| compound | symmetry | functional | calculated band gap [eV] | experimental value |
|---|---|---|---|---|
| SnMgLi2Se4 | Pmn2_1, #31 | HSE06 | 2.6 | band gap 2.62 eV (orthorhombic diamond-like, powder, 300 K, UV-vis-NIR diffuse reflectance) |
| Ce3B12N2 | I4/mmm, #139 | r2SCAN | 0.0 | - |
| K2CaOsO6 | Fm-3m | PBE | 1.0 | - |
| SnCaAs2 | I-42d, #122 | PBE | 0.8 | - |
| Na2GeSe3 | Cmc2_1, #36 | r2SCAN+rVV10 | 2.1 | Na2GeSe3 (P21/c): band gap 2.6 eV (absorption edge in optical transmission) |
| Mn2Ga | P6/mmm | PBE | 0.0 | Mn2Ga (tetragonal DO22, I4/mmm): band gap 0 eV (a metal, no gap) |
| NpNa2F6 | P321, #150 | r2SCAN | 1.6 | - |
| triniobium octabromide (Nb3Br8) | P3m1, #156 | HSE06 | 1.2 | Nb3Br8 (layer-dimerized low-temperature phase, R-3m): optical gap 0.37 eV (single crystal, FTIR transmission spectroscopy) |
| RhMn3C | Pm-3m, #221 | r2SCAN | 0.0 | - |
| scandium(III) bromide (ScBr3) | R-3c, #167 | DD-r2SCANH with spin-orbit coupling | 4.2 | ScBr3 (R-3): optical gap 3.5 eV (p to d band edge, approximate, optical absorption) |
| Pt3Rb2Se4 | R-3m, #166 | HSE06 | 2.2 | - |
| ZnSi4P4Br2 | P-3m1, #164 | HSE06 | 1.5 | - |
| ZnCsCl3 | Pm-3m, #221 | HSE06 | 3.0 | - |
| K15Pb2 | I4/mmm | r2SCAN | 0.0 | - |
| Ti2ZrS6 | P2_1/m, #11 | r2SCAN+rVV10 | 0.4 | - |
| gallium(I) iodide (GaI) | Pnma, #62 | HSE06 | 2.0 | - |
| Mg4AlSbTe4 | R3m | HSE06 | 2.1 | - |
| Gd2Be2O4Te | C222 | PBE | 1.1 | - |
| Cu2MgCaAs2 | P2_1/m, #11 | HSE06 | 0.2 | - |
| La3SbSe3 | R3c, #161 | HSEsol | 0.9 | - |
| InTlBr2 | R-3m, #166 | HSE06 | 2.1 | - |
| Ca5Mn3O8 | F222 | HSE06 | 4.0 | - |
| Zn3MgTe4 | I-42m, #121 | DD-r2SCANH with spin-orbit coupling | 2.5 | Zn3MgTe4 (alloy, F-43m): band gap 2.4 eV (UV-vis-NIR transmittance) |
| TlBiPo2 | P63/mmc | HSE06 | 0.4 | - |